DFT results

Crystal  Symmetry  System  Method  Volume [Å³/atom]  lab value
GdPt4In  #216  +1.5% biaxial strain in the (001) plane  PBEsol  18  -
TaWTi2Si4  #25  -1% biaxial strain in the (100) plane  PET-OMat-S (machine-learned potential)  15  -
WTiO4  Pmn21  at 8 GPa  PBEsol  10  -
cubic MgPb2TeO6  -  -  r2SCAN  13  volume = 12.72 Å³/atom (diffraction)